1. AlCu₂InO₄ (P3̄m1, #164): GGA-PBE mean electron mass 0.53 m_e
2. Ga2AlAs3 (Imm2), +4.5% biaxial strain in the (001) plane: GFN1-xTB (tight binding) energy relative to the unstrained cell 20.38 meV/atom, mean in-plane stress, positive in tension 2.950 GPa
3. Al₂GaP₂Sb (Imm2, #44), in the unit cell of GaAl₂P₂As: GGA-PBEsol bulk modulus 102 GPa
4. boron nitride (BN) (P6̄m2, #187): rev-vdW-DF2 theoretical smallest direct gap 4.397 eV; vs experiment: BN (hexagonal (layered), P63/mmc): smallest direct gap = 6.42 eV (film, 300 K, photocurrent excitation spectroscopy)
5. GeSi₂Ti₂Zr (Cmmm, #65): GGA-PBE energy of formation -0.50 eV/atom
6. Au3CuNi2Sn2 (Amm2): r²SCAN volume 16.8 Å³/atom
7. clinopyroxene Ge₂NaO₆V: r²SCAN net moment 0.20 μB/atom
8. AsF₆KRb₂ (Fm3̄m, #225): r²SCAN hole mass (harmonic mean over directions) 2.072 m_e
9. BaHf₂O₆Pb (P4/mmm, #123): r²SCAN lattice constant a 4.142 Å, lattice constant c 8.279 Å, density 9.324 g/cm³, mean distance to the nearest neighbour 2.237 Å, shortest distance from O to its first shell of neighbours 2.048 Å, longest distance from O to its first shell of neighbours 2.091 Å
10. Ge₅Si₄Sn (R3m, #160), uniaxial [0001] strain of -0.8%: GFN1-xTB (tight binding) volume 23.9 Å³/atom
11. Ge₃Si₂Sn (I4̄m2, #119), under biaxial strain of +3% in the (001) plane: DFT-LDA mean in-plane stress, positive in tension 3.602 GPa
12. In2TeS (R-3m): PET-OMAD-S (machine-learned potential) lowest optical phonon at the zone centre (negative if imaginary) 76.93 cm⁻¹
13. Ga₂MnMo (P2₁/m, #11): MACE-MPA-0 (machine-learned potential) (remark: without LO-TO splitting) top optical phonon 184 cm-1
14. CrN₃NbTi (P3̄m1, #164): PET-OMat-S (machine-learned potential) energy of formation -1.04 eV/atom
15. PtS₈Sn₂V, freestanding sheet, -0.8% in-plane biaxial strain: HSE net moment 0.08 μB/atom
16. Te2MoO9 (P4/mmm): GGA-PBEsol volume 13.7 Å³/atom
17. Au₂CoInSb (P3m1, #156): GGA-PBE volume 21.5 Å³/atom
18. BSc₃Sn (Pm3̄m, #221), uniaxial [111] strain of +2%: r²SCAN volume 20.4 Å³/atom; vs experiment: unstrained BSc3Sn (Pm-3m): volume = 19.10 Å³/atom (diffraction)
19. S₄SnTi (P3m1, #156), at 1 GPa: MACE-MPA-0+D3(BJ) (machine-learned potential) volume 20.2 Å³/atom
20. delafossite copper indium oxide: GGA-PBE lattice constant a 3.360 Å, lattice constant c 17.52 Å, density 6.118 g/cm³, mean distance to the nearest neighbour 1.942 Å; vs experiment: a = 3.292, c = 17.388 Å (delafossite)
21. BaPbTi2O6 (Pmm2), -1.6% biaxial strain in the (010) plane: HSE theoretical smallest direct gap 3.360 eV
22. FePb3S4 (Cmmm): GGA-PBE net moment 0.50 μB/atom
23. ReS₈TaW₂ (P2/m, #10): rev-vdW-DF2 energy of formation -0.72 eV/atom
24. NbReS₃Se (P3m1, #156): r2SCAN+rVV10 density of states within about 0.2 eV of the Fermi level 0.698 states/eV per atom